DFT results

r2SCAN+rVV10 predicts that Sc2TeS2 (space group Immm) has a bulk modulus of 57 GPa.
r2SCAN+U predicts that Mg5Na2O14Si4 (space group P-1, triclinic) has a bulk modulus of 88 GPa.
DFT-r2SCAN gives Gd2Co2Zn (space group Immm) a bulk modulus of 78 GPa.
DFT-r2SCAN gives CuGa3Sc3 (space group C2/m, monoclinic) a bulk modulus of 91 GPa.
r2SCAN+rVV10 predicts that hexagonal zinc metatitanate has a bulk modulus of 200 GPa.
DFT-r2SCAN gives AuRbS2Zn (space group Cccm, orthorhombic) a bulk modulus of 27 GPa.
r2SCAN+rVV10 gives olivine-type Mg2Se4Si a bulk modulus of 51 GPa.
DFT-r2SCAN predicts that Ba3O9Sc4 (space group R-3, rhombohedral) has a bulk modulus of 132 GPa.
DFT-r2SCAN gives CIn2S (space group I-42d, tetragonal) a bulk modulus of 87 GPa.
r2SCAN+rVV10 gives Ru2Al3 (space group I4/mmm) a bulk modulus of 199 GPa.
DFT-r2SCAN gives Fe4MnSi3 (space group Im-3m, cubic) a bulk modulus of 268 GPa.
DFT-r2SCAN predicts that double perovskite LiO6OsPr2 has a bulk modulus of 117 GPa.
r2SCAN+rVV10 predicts that NbPdTi2 (space group Fm-3m, cubic) has a bulk modulus of 160 GPa.
r2SCAN+U predicts that Ni4O5Zn (space group C2/m, monoclinic) has a bulk modulus of 209 GPa.
DFT-r2SCAN predicts that Co4GeMn3 (space group I4/mmm, tetragonal) has a bulk modulus of 206 GPa.
DFT-r2SCAN gives NdO4Pd2 (space group I41/a, tetragonal) a bulk modulus of 166 GPa.
When Al2Mg3O12Si3 (Ia-3d) is measured, the bulk modulus is 175 GPa (garnet, 298 K, adiabatic). DFT-r2SCAN predicts that pyrope (Al2Mg3O12Si3) has a bulk modulus of 175 GPa.
DFT-r2SCAN gives GdSn6V6 (space group P6/mmm, hexagonal) a bulk modulus of 89 GPa.
DFT (LDA) gives Sc6C3Se2 (space group C2/m) a bulk modulus of 105 GPa.
DFT-r2SCAN predicts that PdPtSi2 (space group P21/m) has a bulk modulus of 175 GPa.
DFT-r2SCAN predicts that La3O6Tb (space group R-3, rhombohedral) has a bulk modulus of 125 GPa.
DFT-r2SCAN gives Ba7Pd5 (space group C2/m, monoclinic) a bulk modulus of 25 GPa.
DFT-r2SCAN gives GdKO2 (space group R-3m, rhombohedral) a bulk modulus of 84 GPa.
DFT-r2SCAN predicts that Cu2O3Ti (space group Cmc21, orthorhombic) has a bulk modulus of 38 GPa.
Experiment gives MoB2 (R-3m) a bulk modulus of 314 GPa (powder, synchrotron XRD in diamond anvil cell to 24.1 GPa). r2SCAN+rVV10 predicts that beta-molybdenum diboride has a bulk modulus of 315 GPa.
DFT-r2SCAN predicts that Al2GdPd5 (space group I4/mmm, tetragonal) has a bulk modulus of 146 GPa.
DFT-r2SCAN gives Cu2HgS4Si (space group Pmn21, orthorhombic) a bulk modulus of 79 GPa.
DFT-r2SCAN gives AlBiO6Te (space group P-31c, trigonal) a bulk modulus of 155 GPa.
DFT-r2SCAN predicts that MnPd6Ta (space group P4/mmm, tetragonal) has a bulk modulus of 187 GPa.
DFT-r2SCAN gives CoGa3GeY (space group Cmcm, orthorhombic) a bulk modulus of 102 GPa.
DFT-r2SCAN predicts that ordered In0.5Al0.5As (space group R3m, rhombohedral) has a bulk modulus of 66 GPa.
DFT-r2SCAN gives In3Pd2Y3 (space group P-62m, hexagonal) a bulk modulus of 80 GPa.